{"formula": "K2PbGeO4", "sg": "C2", "xc": "SevenNet-0+D3(BJ) (machine-learned potential)", "G_VRH [GPa]": 14.19, "aggregate Young's modulus Y (VRH) [GPa]": 37.57, "Hill-averaged Poisson ratio": 0.324, "longitudinal sound velocity vl (polycrystalline) [km s⁻¹]": 3.309, "transverse wave speed cT in a polycrystalline solid [km s⁻¹]": 1.689, "elastic-constant Debye temperature TD [K]": 216.5}
{"formula": "Ca3In2Sb4", "sg": "Pnnm", "xc": "SevenNet-0 (machine-learned potential)", "G_VRH [GPa]": 8.58, "aggregate Young's modulus Y (VRH) [GPa]": 23.56}
{"formula": "HfZr2N3", "sg": "Immm", "xc": "PET-OMat-S (machine-learned potential)", "G_VRH [GPa]": 131.2, "aggregate Young's modulus Y (VRH) [GPa]": 333.2, "Hill-averaged Poisson ratio": 0.270, "longitudinal sound velocity vl (polycrystalline) [km s⁻¹]": 6.686, "transverse wave speed cT in a polycrystalline solid [km s⁻¹]": 3.754, "elastic-constant Debye temperature TD [K]": 543.5}
{"formula": "GeSi3", "sg": "P-4m2", "xc": "PET-MAD-S 1.6 (machine-learned potential)", "G_VRH [GPa]": 52.26, "aggregate Young's modulus Y (VRH) [GPa]": 129.6, "elastic constant C11 [GPa]": 160.4, "elastic constant C12 [GPa]": 31.77, "elastic constant C13 [GPa]": 57.67, "elastic constant C33 [GPa]": 132.6}
{"formula": "Ni4SiGe3", "sg": "Pmn21", "xc": "PET-OMat-S (machine-learned potential)", "G_VRH [GPa]": 54.11, "aggregate Young's modulus Y (VRH) [GPa]": 143.8, "Hill-averaged Poisson ratio": 0.328, "longitudinal sound velocity vl (polycrystalline) [km s⁻¹]": 5.306, "transverse wave speed cT in a polycrystalline solid [km s⁻¹]": 2.682, "elastic-constant Debye temperature TD [K]": 378.2}
{"formula": "Sb2SeTe2", "sg": "R3m", "xc": "MACE-MPA-0+D3(BJ) (machine-learned potential)", "G_VRH [GPa]": 18.14, "aggregate Young's modulus Y (VRH) [GPa]": 46.94, "elastic constant C11 [GPa]": 68.95, "elastic constant C12 [GPa]": 24.43, "elastic constant C13 [GPa]": 28.47, "elastic constant C33 [GPa]": 45.73}
{"formula": "Fe3Sn", "sg": "Fm-3m", "xc": "PET-OMat-S (machine-learned potential)", "G_VRH [GPa]": 34.10, "aggregate Young's modulus Y (VRH) [GPa]": 91.73, "elastic constant C11 [GPa]": 107.8, "elastic constant C12 [GPa]": 93.91, "elastic constant C44 [GPa]": 83.42, "Hill-averaged Poisson ratio": 0.345}
{"formula": "Pt2GaAl2", "sg": "P3m1", "xc": "PET-OMat-S (machine-learned potential)", "G_VRH [GPa]": 62.79, "aggregate Young's modulus Y (VRH) [GPa]": 164.5, "elastic constant C11 [GPa]": 218.3, "elastic constant C12 [GPa]": 102.3, "elastic constant C13 [GPa]": 103.1, "elastic constant C33 [GPa]": 249.9}
{"formula": "ZrPdNi2Si4", "sg": "Pm", "xc": "PET-OMat-S (machine-learned potential)", "G_VRH [GPa]": 51.20, "aggregate Young's modulus Y (VRH) [GPa]": 136.6, "Hill-averaged Poisson ratio": 0.334, "longitudinal sound velocity vl (polycrystalline) [km s⁻¹]": 5.772, "transverse wave speed cT in a polycrystalline solid [km s⁻¹]": 2.881, "elastic-constant Debye temperature TD [K]": 395.7}
{"formula": "Ta3Si3CGe5", "sg": "P3m1", "xc": "PET-OMat-S (machine-learned potential)", "G_VRH [GPa]": 16.95, "aggregate Young's modulus Y (VRH) [GPa]": 47.70, "elastic constant C11 [GPa]": 89.19, "elastic constant C12 [GPa]": 67.27, "elastic constant C13 [GPa]": 89.54, "elastic constant C33 [GPa]": 183.8}
{"formula": "CrMoN2", "sg": "R-3m", "xc": "SevenNet-l3i5 (machine-learned potential)", "remark": "not the ground state; doubtful: it relaxed to a cell whose proportions differ from the given one's by over 8%", "G_VRH [GPa]": 25.76, "aggregate Young's modulus Y (VRH) [GPa]": 75.39, "elastic constant C11 [GPa]": 450.6, "elastic constant C12 [GPa]": 378.6, "elastic constant C13 [GPa]": 299.8, "elastic constant C33 [GPa]": 338.6}
{"formula": "Cs3ClBr2", "sg": "P-6m2", "xc": "PET-MAD-S 1.6 (machine-learned potential)", "G_VRH [GPa]": 5.36, "aggregate Young's modulus Y (VRH) [GPa]": 14.07, "elastic constant C11 [GPa]": 16.13, "elastic constant C12 [GPa]": 9.87, "elastic constant C13 [GPa]": 9.19, "elastic constant C33 [GPa]": 25.15}
{"formula": "layered hexagonal aluminum nitride", "case": "initial space group P63/mmc", "xc": "MACE-MPA-0 (machine-learned potential)", "G_VRH [GPa]": 124.5, "aggregate Young's modulus Y (VRH) [GPa]": 314.9, "E − EZB [meV/atom]": 109.7, "Hill-averaged Poisson ratio": 0.265, "longitudinal sound velocity vl (polycrystalline) [km s⁻¹]": 10.63, "transverse wave speed cT in a polycrystalline solid [km s⁻¹]": 6.013, "experiment": "AlN (P63mc): shear modulus = 127 GPa (ceramic, hot pressed, 1% porosity), Young's modulus = 345 GPa (bulk value), Poisson's ratio = 0.237 (ceramic), longitudinal speed of sound = 10.45 km/s (ceramic, sintered, 4-6 um grains, 1-2% voids), transverse speed of sound = 6360 m/s"}
{"formula": "strontium zirconate", "sg": "Pm-3m", "case": "under 12 GPa", "xc": "PBE", "G_VRH [GPa]": 104.1, "aggregate Young's modulus Y (VRH) [GPa]": 266.6, "elastic constant C11 [GPa]": 414.0, "elastic constant C12 [GPa]": 97.35, "elastic constant C44 [GPa]": 78.10, "experiment": "SrZrO3 (perovskite, Pnma) at ambient pressure: Young's modulus = 170 GPa"}
{"formula": "Ru2Ni2CuAl5", "sg": "P2/m", "xc": "PET-OMat-S (machine-learned potential)", "G_VRH [GPa]": 86.28, "aggregate Young's modulus Y (VRH) [GPa]": 220.1, "Hill-averaged Poisson ratio": 0.275, "longitudinal sound velocity vl (polycrystalline) [km s⁻¹]": 6.458, "transverse wave speed cT in a polycrystalline solid [km s⁻¹]": 3.597, "elastic-constant Debye temperature TD [K]": 508.5}
{"formula": "LaBiAl2O6", "sg": "P4/mmm", "xc": "MACE-MPA-0 (machine-learned potential)", "G_VRH [GPa]": 113.7, "aggregate Young's modulus Y (VRH) [GPa]": 286.1, "elastic constant C11 [GPa]": 316.0, "elastic constant C12 [GPa]": 137.1, "elastic constant C13 [GPa]": 137.7, "elastic constant C33 [GPa]": 316.4}
{"formula": "LaAlLu2O6", "sg": "Amm2", "xc": "CHGNet 0.3.0 (machine-learned potential)", "G_VRH [GPa]": 52.33, "aggregate Young's modulus Y (VRH) [GPa]": 140.2, "Hill-averaged Poisson ratio": 0.340, "longitudinal sound velocity vl (polycrystalline) [km s⁻¹]": 5.233, "transverse wave speed cT in a polycrystalline solid [km s⁻¹]": 2.579, "elastic-constant Debye temperature TD [K]": 367.5}
{"formula": "CsLuTi2O6", "sg": "P4/mmm", "xc": "MACE-MPA-0 (machine-learned potential)", "G_VRH [GPa]": 51.26, "aggregate Young's modulus Y (VRH) [GPa]": 140.3, "elastic constant C11 [GPa]": 267.8, "elastic constant C12 [GPa]": 147.7, "elastic constant C13 [GPa]": 106.2, "elastic constant C33 [GPa]": 353.5}
{"formula": "Ta5TiC2N4", "sg": "Cm", "xc": "PET-OMat-S (machine-learned potential)", "G_VRH [GPa]": 163.5, "aggregate Young's modulus Y (VRH) [GPa]": 411.7, "Hill-averaged Poisson ratio": 0.259, "longitudinal sound velocity vl (polycrystalline) [km s⁻¹]": 6.395, "transverse wave speed cT in a polycrystalline solid [km s⁻¹]": 3.647, "elastic-constant Debye temperature TD [K]": 532.7}
{"formula": "tetragonal zirconia", "xc": "WC", "G_VRH [GPa]": 85.40, "aggregate Young's modulus Y (VRH) [GPa]": 224.8, "elastic constant C11 [GPa]": 390.5, "elastic constant C12 [GPa]": 225.3, "elastic constant C33 [GPa]": 338.8, "experiment": "Young's modulus = 200 GPa (TZP ceramic); ZrO2 (baddeleyite, P21/c): shear modulus = 97 GPa"}
{"formula": "Ga3PAs2", "sg": "P3m1", "xc": "PBEsol", "G_VRH [GPa]": 46.36, "aggregate Young's modulus Y (VRH) [GPa]": 115.0, "elastic constant C11 [GPa]": 143.4, "elastic constant C12 [GPa]": 43.07, "elastic constant C13 [GPa]": 34.67}
{"formula": "nickel oxide", "sg": "F-43m", "xc": "PBE", "remark": "doubtful", "G_VRH [GPa]": 22.15, "aggregate Young's modulus Y (VRH) [GPa]": 63.34, "elastic constant C11 [GPa]": 165.6, "elastic constant C12 [GPa]": 142.9, "elastic constant C44 [GPa]": 34.59, "experiment": "NiO (Fm-3m): shear modulus = 90.8 GPa (at 298 K, from the elastic constants), Young's modulus = 220 GPa (298 K, fully dense)"}
{"formula": "zinc-blende CdS", "sg": "F-43m", "xc": "optB88-vdW", "G_VRH [GPa]": 15.99, "aggregate Young's modulus Y (VRH) [GPa]": 43.91, "elastic constant C11 [GPa]": 69.29, "elastic constant C12 [GPa]": 51.79, "elastic constant C44 [GPa]": 23.93, "experiment": "CdS (P63mc): Young's modulus = 41 GPa (polycrystal, 298 K); CdS (hexagonal, P63mc): shear modulus = 15 GPa (polycrystal, 293 K)"}
{"formula": "Pr2NiTiO6", "sg": "Fm-3m", "xc": "PET-OMat-S (machine-learned potential)", "G_VRH [GPa]": 83.42, "aggregate Young's modulus Y (VRH) [GPa]": 215.4, "elastic constant C11 [GPa]": 309.9, "elastic constant C12 [GPa]": 102.9, "elastic constant C44 [GPa]": 72.20}